Calculated properties

DFT-PBEsol gives NiAl2O4 in Fd-3m a largest atomic spin magnetic moment of 1.498 μB. DFT (LDA) gives In-site Pb (PbIn) in InGaSbAs in R3m, no. 160 (1 in 7) (remark: doubtful) a ΔE_sub of 0.78 eV. HSE06@PBE predicts that the (010) face of Ga4P2AsSb in Cm, no. 8 (10.0 Å film) has a CBM depth below vacuum of 4.01 eV. DFT-PBE gives a neutral As-on-P antisite in CdTiPAs in R3m (under +1% of biaxial strain in the (0001) plane (on the ordered crystal's own axes), 32-atom cell) a computed widest gap in the density of states around EF of 0.550 eV and a computed energy separation between the highest filled and lowest empty states of 0.550 eV. HSE06@PBE gives the (010) face of Ga3AlP3As in Cm, no. 8 (5.9 Å film) a computed bandgap energy of 1.11 eV. optB88-vdW gives WMo2S3Se3 in Cm, no. 8 a computed bandgap energy of 0.75 eV. DFT-PBE gives the (010) face of orthorhombic ZrRuP (5.8 Å film) a computed bandgap energy of 0.00 eV. As measured, bulk ZrRuP (C37, Pnma) has a band gap of 0 eV (a metal, no gap). DFT-HSE06 gives a sheet of BiSb3Se6 a computed bandgap energy of 1.03 eV. DFT-PBE predicts that Cs2SnPbI6 in Pmn2_1, no. 31 has a density of 4.692 g/cm³, a mean nearest-neighbour (NN) spacing of 3.338 angstrom, a cell length a of 4.854 angstrom, a unit-cell edge length b of 10.89 angstrom, a lattice constant c of 18.12 angstrom and an average distance between Pb and its 6 nearest neighbours of 3.285 angstrom. DFT-PBE gives Mg4Zn4Te7Se in Pm, no. 6 a me* of 0.14 m_0. DFT-PBE gives scheelite LaNbO4 a V/N of 14.4 Å^3/atom. In experiments on LaNbO4 (C2/c), the volume is 13.95 Å³/atom (diffraction). DFT-r2SCAN predicts that the neutral I vacancy (VI) in Mg2AsI in P3m1, no. 156 (under -0.75% of biaxial strain in the (0001) plane (on the ordered crystal's own axes), 36-atom cell) has a computed widest gap in the density of states around EF of 1.482 eV and a computed energy separation between the highest filled and lowest empty states of 0.000 eV. DFT-PBEsol predicts that Zn6Ga2AlBN8 in P1, no. 1 has an average distance between B and its 4 nearest neighbours of 1.625 angstrom. PBE+D3(BJ) gives a free-standing 2D crystal of In3Se2S in Cm, no. 8 (1 layer) a CBM depth below vacuum of 4.37 eV. DFT (LDA) gives Ga-site Ge (GeGa) in Al3GaO6 in Cm, no. 8 (1 in 4) a net spin magnetization integrated over the cell of 0.926 μB and a largest atomic spin magnetic moment of 0.300 μB. DFT-PBE gives a sheet of GeBiSbTeSe3 (remark: doubtful) an ionisation energy of 5.64 eV. DFT-PBEsol gives a sheet of ScSb2Se4Br an ionisation energy of 5.23 eV. DFT-PBE gives the (111) face of Ag3Pd in Pm-3m, no. 221 (11.8 Å film) a vacuum work function of 4.59 eV. DFT (LDA) gives a neutral Ge antisite on the Sn site (GeSn) (next to 3 S and 3 Se) in a sheet of Sn2GeS2Se4 (27-atom cell) (remark: doubtful) a CBM depth below vacuum of 5.69 eV. DFT-PBE predicts that Tl-site Pb (PbTl) (next to 6 Br) in Tl3ClBr2 in P-6m2, no. 187 (under -2.4% of biaxial strain in the (0001) plane (on the ordered crystal's own axes), 1 in 12) (remark: doubtful) has a net spin magnetization integrated over the cell of 0.333 μB and a largest atomic spin magnetic moment of 0.070 μB. LAK gives the (010) face of Al3PAs2 in Imm2, no. 44 (18.0 Å film) a CBM depth below vacuum of 4.16 eV. DFT-PBEsol predicts that the neutral W vacancy (VW) (site 2 of 2) in NbW2Mo2C5 in P3m1, no. 156 (40-atom cell, from the pure elements) has a defect formation enthalpy ΔHf of 6.28 eV. MS2 gives a film, in (001) orientation, of LiF (about 10 Å thick) an ionisation energy of 7.87 eV. DFT-PBE predicts that a neutral H interstitial (H_i) in GeC in Imm2, no. 44 (30-atom cell, Ge-rich) has a defect formation enthalpy ΔHf of 0.02 eV.